First-principles data

We ran rev-vdW-DF2 on AgAuF₄ in #47 (superlattice, 1/1 stacking) and found that its volume is 15.3 Å³/atom. In experiments on AgAuF4 (I4/mcm), the volume is 15.12 Å³/atom (diffraction). When ordered In₀.₂₅Ga₀.₂₅Al₀.₅Sb₀.₅As₀.₅ in #16 (superlattice, 2/2 stacking) is calculated with DFT (r2SCAN), the formation energy is 0.03 eV/atom. We ran LAK on SnPbBiSbO₄Cl₂ in #38 (superlattice, 1/1 stacking) and found that its volume is 20.0 Å³/atom. When AuCuAgS₂ in #59 (superlattice, 2/2 stacking) is calculated with DFT-PBEsol, the density is 8.148 g/cm³, the mean distance to the nearest neighbour is 2.379 Å, the lattice constant a is 3.335 Å, the lattice constant b is 14.90 Å, the lattice constant c is 7.093 Å and the mean distance from Ag to its 4 nearest neighbours is 2.686 Å. We ran HISS on Sr₃Pb₃Sn₂O₂ in #166 (superlattice, 2/2 stacking) and found that its density of states within about 0.4 eV of the Fermi level is 0.223 states/eV per atom. We ran DFT (r2SCAN) on Hf₄GaSn in #124 (superlattice, 1/1 stacking) (remark: doubtful: the k-mesh, or the interpolation on it, may be too coarse) and found that its refractive index at 193 nm is 2.348. When ordered CdSe₀.₂₅Te₀.₇₅ in #156 is calculated with DFT (r2SCAN), the lattice constant a is 4.563 Å, the lattice constant c is 14.93 Å, the density is 5.623 g/cm³, the mean distance to the nearest neighbour is 2.769 Å and the mean distance from Cd to its 4 nearest neighbours is 2.797 Å. When B2 RuAl in #221 is calculated with hybrid DFT (HSE06), the density of states within about 0.4 eV of the Fermi level is 0.607 states/eV per atom. We ran optB88-vdW on Rb2Pt3Se4 in Fmmm and found that its electron effective mass is 0.67 m_e. We ran DFT (r2SCAN) on Sc2Te3 in I41md and found that its electron effective mass is 3.01 m_e. When ordered Al₀.₅Ga₀.₅N in #156 (superlattice, 1/1 stacking) is calculated with hybrid DFT (HSE06), the bulk modulus is 160 GPa. We ran hybrid DFT (HSE06) on Yb2PdPtSb2 in Pmn21 (2 + 2 superlattice) and found that its computed band gap is 0.00 eV. We ran hybrid DFT (HSE06) on ordered RbSr₀.₅Ca₀.₅P in #115 and found that its electron effective mass is 0.27 m_e. We ran rev-vdW-DF2 on ordered MoSSe₀.₅Te₀.₅ in #156 and found that its volume is 20.1 Å³/atom. We ran hybrid DFT (HSE06) on CuScS2 in I-42d and found that its volume is 21.3 Å³/atom. Experimentally, CuScS2 (P3m1) has a volume of 18.40 Å³/atom (diffraction). We ran r2SCAN+rVV10 on ordered Ta₀.₅Nb₀.₅S₂ in #160 (superlattice, 1/1 stacking) and found that its computed band gap is 0.00 eV. When HgCdSe2 in I-42d is calculated with rSCAN, the formation energy is -0.49 eV/atom. We ran MACE-MPA-0 (machine-learned potential) on ScTiCuAl₃ in #187 (superlattice, 2/2 stacking) and found that its formation energy is -0.36 eV/atom. When half-Heusler YbPtSb is calculated with DFT-PBEsol, the density of states within about 0.4 eV of the Fermi level is 5.403 states/eV per atom, the shear modulus (Hill average) is 38.17 GPa, the Young's modulus (Hill average) is 101.2 GPa, the elastic constant C11 is 152.1 GPa, the elastic constant C12 is 69.52 GPa and the elastic constant C44 is 36.23 GPa. When In₈BiSb in #164 (superlattice, 2/2 stacking) is calculated with DFT (r2SCAN), the formation energy is 0.06 eV/atom. When A15 Cr₃Pt is calculated with optB86b-vdW (remark: doubtful: it includes the strain energy of another functional's geometry), the formation energy is -0.01 eV/atom. We ran DFT-PBEsol on HfZrW2Si2 in Fmm2 and found that its formation energy is -0.49 eV/atom. We ran DFT-PBEsol on Rb₂CaMgSb₂ in #115 and found that its formation energy is -0.69 eV/atom. We ran hybrid DFT (HSE06) on VGe₂ in #139 and found that its computed band gap is 0.00 eV.